Computed values

Formula	Symmetry	Functional	Calculated energy gap [eV]	experimental value
SiTe2O8	P2/c	HSE06	3.2	-
Ni4GeTe2	R-3m	PBEsol	0.0	-
Na8Li(CN2)3(N3)3	#123	r2SCAN	3.3	-
TaWAs2	#187	r2SCAN	0.0	-
Ti3NbCu2	P4mm	r2SCAN	0.0	-
InNbBr6	#149	G0W0 with spin-orbit coupling	0.7	-
Pt2SnO6	#162	HSE06	2.0	-
Hf2Ta2C2AsP	P63mc	r2SCAN	0.0	-
InSbSe	Pnma	r2SCAN+rVV10	1.0	-
TiTaS4	#10	r2SCAN+rVV10	0.0	-
CaAl2O4	#11	HSE06	6.9	-
KNaRuOsO6	#186	HSE06	1.1	-
BaSnIr2O6	#148	HSE06	3.0	-
La3BiO7	#63	HSE06	2.8	-
MgCd3Te4	P-43m	G0W0 with spin-orbit coupling	2.1	-
Sn4PS2Cl	C2	HSE06	1.0	-
BeBCN3	#176	HSE06	3.4	-
NaScS2	#166	HSE06	2.7	-
GeSe	#186	HSE06	2.5	GeSe (orthorhombic distorted rocksalt, Pnma): band gap = 1.1 eV
Li2CaO2	#164	DD-RSH-CAM	8.5	-
InGaSe3	#8	evGW0	1.8	-
Ga2Se3	#144	DD-r2SCANH with spin-orbit coupling	2.2	Ga2Se3 (phase not stated): band gap = 1.9 eV
Mo3SeS5	Pna21	HSE06+D3	1.2	-
Rb2PbZnS4	#121	DD-r2SCANH with spin-orbit coupling	2.9	-
KSbS2	#15	HSE06	2.2	band gap = 1.67 eV (polycrystal, 300 K, database entry flagged as not calculated)
PdIBr	I-4	evGW0	1.9	-
ordered Hf0.5Ti0.5S3	#6	HSE06+D3	1.4	-
TlPS4	I-4	DD-r2SCANH with spin-orbit coupling	2.5	-
InTe	#160	HSE06	1.0	InTe (I4/mcm): band gap = 0.22 eV (polycrystal, optical absorption)
Sc3Se4	Pm-3m	r2SCAN	0.0	-
VW	#65	PBEsol	0.0	-
Be8GeSi2As2Se7	#115	HSE06	1.7	-